Computed values

Compound, Symmetry, Case, Theory, Remark, Result, experimental value
NbN, "Fm-3m, #225", lattice parameters set to HfN values, DFT (PBEsol), doubtful, elastic stiffness coefficient c11 450.8 GPa; VRH Poisson's ratio 0.297; longitudinal acoustic velocity (polycrystalline average) 6.798 km s⁻¹, "unstrained NbN (Fm-3m): C11 608 GPa (295 K, neutron scattering), Poisson's ratio 0.26 (sound velocity); unstrained NbN (hexagonal epsilon-NbN, P63/mmc): longitudinal speed of sound 8.77 km/s (ceramic, 300 K, ultrasonic interferometry)"
ZnF2, "Fm-3m, #225", -, DFT (PBEsol), doubtful: the cell is unstable against strain in DFT, elastic stiffness coefficient c11 271.8 GPa; elastic stiffness coefficient c12 62.30 GPa; elastic stiffness coefficient c44 -1.53 GPa, -
LaTe, "Fm-3m, #225", lattice parameters set to LaSe values, PET-OMAD-S (machine-learned potential), -, elastic stiffness coefficient c11 342.2 GPa; elastic stiffness coefficient c12 43.25 GPa; elastic stiffness coefficient c44 -2.93 GPa, -
Al3InB2N6, "P3m1, #156", -, PET-MAD-S 1.6 (machine-learned potential), -, elastic stiffness coefficient c11 219.0 GPa; elastic stiffness coefficient c12 243.8 GPa; elastic stiffness coefficient c13 127.9 GPa; elastic stiffness coefficient c33 520.0 GPa; elastic stiffness coefficient c44 79.11 GPa, -
TiPt, "Pm-3m, #221", lattice parameters set to CoTi values, EAM (force field), -, elastic stiffness coefficient c11 237.8 GPa; elastic stiffness coefficient c12 287.3 GPa; elastic stiffness coefficient c44 103.9 GPa, -
BiAsO4, I-4, -, DFT (PBEsol), doubtful: the cell is unstable against strain in DFT, elastic stiffness coefficient c11 3.60 GPa; elastic stiffness coefficient c12 14.70 GPa; elastic stiffness coefficient c13 5.93 GPa; elastic stiffness coefficient c33 11.04 GPa; elastic stiffness coefficient c44 -3.97 GPa, -
BiRbTl2I6, "Fm-3m, #225", -, SevenNet-0 (machine-learned potential), -, elastic stiffness coefficient c11 35.03 GPa; elastic stiffness coefficient c12 11.15 GPa; elastic stiffness coefficient c44 0.20 GPa, -
Li4OS, "P-43m, #215", -, DFT (PBE), doubtful: the cell is unstable against strain in DFT, elastic stiffness coefficient c11 31.59 GPa; elastic stiffness coefficient c12 32.54 GPa; elastic stiffness coefficient c44 -98.78 GPa, -
Ba3PbO, Pm-3m, on the lattice of Sr3PbO, r2SCAN meta-GGA, doubtful: two programs disagree under PBEsol, elastic stiffness coefficient c11 141.5 GPa; longitudinal acoustic velocity (polycrystalline average) 4.153 km s⁻¹, -
AlCuF4, "R-3m, #166", -, SevenNet-0 (machine-learned potential), -, elastic stiffness coefficient c11 69.44 GPa; elastic stiffness coefficient c12 170.1 GPa; elastic stiffness coefficient c13 88.75 GPa; elastic stiffness coefficient c33 146.6 GPa; elastic stiffness coefficient c44 -18.79 GPa, -
TiO2, Fm-3m, on the lattice of HfO2, DFT (PBE), -, elastic stiffness coefficient c11 395.1 GPa; elastic stiffness coefficient c12 -9.95 GPa; elastic stiffness coefficient c44 -0.94 GPa, -
Ca2Cl3Br, P-6m2, -, PET-OMAD-S+D3(BJ) (machine-learned potential), -, elastic stiffness coefficient c11 34.43 GPa; elastic stiffness coefficient c12 34.05 GPa; elastic stiffness coefficient c13 1.40 GPa; elastic stiffness coefficient c33 124.1 GPa; elastic stiffness coefficient c44 3.95 GPa, -
wurtzite GaSb, -, -, LAK, -, elastic stiffness coefficient c11 -82.33 GPa; elastic stiffness coefficient c12 207.2 GPa; elastic stiffness coefficient c13 9.92 GPa; elastic stiffness coefficient c33 121.0 GPa; elastic stiffness coefficient c44 21.35 GPa, -
Cu3Pt2, "P6_3/mmc, #194", -, PET-OMat-S (machine-learned potential), doubtful: the cell is unstable against strain in DFT, elastic stiffness coefficient c11 102.6 GPa; elastic stiffness coefficient c12 131.5 GPa; elastic stiffness coefficient c13 124.3 GPa; elastic stiffness coefficient c33 223.8 GPa; elastic stiffness coefficient c44 44.34 GPa, -
Pb2SbI, "P3m1, #156", -, DFT (PBEsol), -, elastic stiffness coefficient c11 35.82 GPa; elastic stiffness coefficient c12 16.21 GPa; elastic stiffness coefficient c13 16.61 GPa; elastic stiffness coefficient c33 30.22 GPa; elastic stiffness coefficient c44 -3.90 GPa, -
VHf5C4, "P-3m1, #164", -, PET-OMat-S (machine-learned potential), -, elastic stiffness coefficient c11 326.3 GPa; elastic stiffness coefficient c12 76.46 GPa; elastic stiffness coefficient c13 54.76 GPa; elastic stiffness coefficient c33 322.7 GPa; elastic stiffness coefficient c44 -79.83 GPa, -
SnCr3P, "P-42_1m, #113", -, MACE-MPA-0 (machine-learned potential), -, elastic stiffness coefficient c11 101.9 GPa; elastic stiffness coefficient c12 59.51 GPa; elastic stiffness coefficient c13 52.94 GPa; elastic stiffness coefficient c33 209.4 GPa; elastic stiffness coefficient c44 -52.54 GPa, -
NiFe3, "Pm-3m, #221", lattice parameters set to Fe3Pt values, SevenNet-0 (machine-learned potential), -, elastic stiffness coefficient c11 88.44 GPa; elastic stiffness coefficient c12 88.87 GPa; elastic stiffness coefficient c44 37.12 GPa, -
TiPtN2, "R-3m, #166", -, PET-OMat-S (machine-learned potential), -, elastic stiffness coefficient c11 283.8 GPa; elastic stiffness coefficient c12 243.4 GPa; elastic stiffness coefficient c13 164.5 GPa; elastic stiffness coefficient c33 260.8 GPa; elastic stiffness coefficient c44 -293.6 GPa, -
SrPI, I4mm, -, MACE-MPA-0 (machine-learned potential), -, elastic stiffness coefficient c11 68.33 GPa; elastic stiffness coefficient c12 32.43 GPa; elastic stiffness coefficient c13 -0.21 GPa; elastic stiffness coefficient c33 28.12 GPa; elastic stiffness coefficient c44 -6.05 GPa, -
Co3GeSi4, "R3, #146", -, MACE-MPA-0 (machine-learned potential), doubtful: it relaxed to a cell whose proportions differ from the given one's by over 8%, elastic stiffness coefficient c11 103.8 GPa; elastic stiffness coefficient c12 252.6 GPa; elastic stiffness coefficient c13 127.2 GPa; elastic stiffness coefficient c33 168.4 GPa; elastic stiffness coefficient c44 -22.18 GPa, -
NbBiC2, "R3m, #160", -, DFT-LDA, doubtful: the cell is unstable against strain in DFT, elastic stiffness coefficient c11 198.7 GPa; elastic stiffness coefficient c12 88.19 GPa; elastic stiffness coefficient c13 18.17 GPa; elastic stiffness coefficient c33 42.19 GPa; elastic stiffness coefficient c44 -12.17 GPa, -
TiGe, "F-43m, #216", -, DFT (PBEsol), doubtful: the cell is unstable against strain in DFT, elastic stiffness coefficient c11 53.13 GPa; elastic stiffness coefficient c12 71.37 GPa; elastic stiffness coefficient c44 -18.15 GPa, -
Cd2AsBr, "P3m1, #156", lattice parameters set to Cd2AsI values, PBE+D3(BJ), "doubtful: the k-mesh, or the interpolation on it, may be too coarse", elastic stiffness coefficient c11 41.42 GPa; elastic stiffness coefficient c12 39.94 GPa, -
ZrSi6C5Ge2, R3m, -, PET-OMAD-S (machine-learned potential), -, elastic stiffness coefficient c11 167.9 GPa; elastic stiffness coefficient c12 103.7 GPa; elastic stiffness coefficient c13 45.49 GPa; elastic stiffness coefficient c33 174.0 GPa; elastic stiffness coefficient c44 -126.7 GPa, -
CuIrSbAs, "P3m1, #156", -, PET-OMat-S (machine-learned potential), -, elastic stiffness coefficient c11 128.2 GPa; elastic stiffness coefficient c12 86.59 GPa; elastic stiffness coefficient c13 69.06 GPa; elastic stiffness coefficient c33 165.1 GPa; elastic stiffness coefficient c44 1.04 GPa, -
HgPbS2, "R3m, #160", -, PET-OMat-S (machine-learned potential), -, elastic stiffness coefficient c11 45.54 GPa; elastic stiffness coefficient c12 33.85 GPa; elastic stiffness coefficient c13 26.91 GPa; elastic stiffness coefficient c33 45.19 GPa; elastic stiffness coefficient c44 -8.22 GPa, -
AlCd7, "P4/mmm, #123", -, PET-OMat-S (machine-learned potential), -, elastic stiffness coefficient c11 57.69 GPa; elastic stiffness coefficient c12 31.81 GPa; elastic stiffness coefficient c13 32.01 GPa; elastic stiffness coefficient c33 58.96 GPa; elastic stiffness coefficient c44 -5.08 GPa, -
SnHfN2F2, "P-4m2, #115", -, SevenNet-l3i5 (machine-learned potential), doubtful: the cell is unstable against strain in DFT, elastic stiffness coefficient c11 323.5 GPa; elastic stiffness coefficient c12 158.8 GPa; elastic stiffness coefficient c13 89.34 GPa; elastic stiffness coefficient c33 214.4 GPa; elastic stiffness coefficient c44 -120.2 GPa, -
GaBAsSb, "P3m1, #156", -, PET-MAD-S 1.6 (machine-learned potential), doubtful: it relaxed to a cell whose proportions differ from the given one's by over 8%, elastic stiffness coefficient c11 139.5 GPa; elastic stiffness coefficient c12 56.52 GPa; elastic stiffness coefficient c13 11.78 GPa; elastic stiffness coefficient c33 37.52 GPa; elastic stiffness coefficient c44 -7.30 GPa, -
AgMo3, "Pm-3m, #221", -, DFT (PBEsol), -, elastic stiffness coefficient c11 303.9 GPa; elastic stiffness coefficient c12 214.8 GPa; elastic stiffness coefficient c44 162.1 GPa; VRH Poisson's ratio 0.325; longitudinal acoustic velocity (polycrystalline average) 5.917 km s⁻¹; S-wave velocity of the polycrystalline material 3.014 km s⁻¹, -
PbNiCoFe, "F-43m, #216", -, PET-OMat-S (machine-learned potential), -, elastic stiffness coefficient c11 99.39 GPa; elastic stiffness coefficient c12 130.5 GPa; elastic stiffness coefficient c44 6.41 GPa, -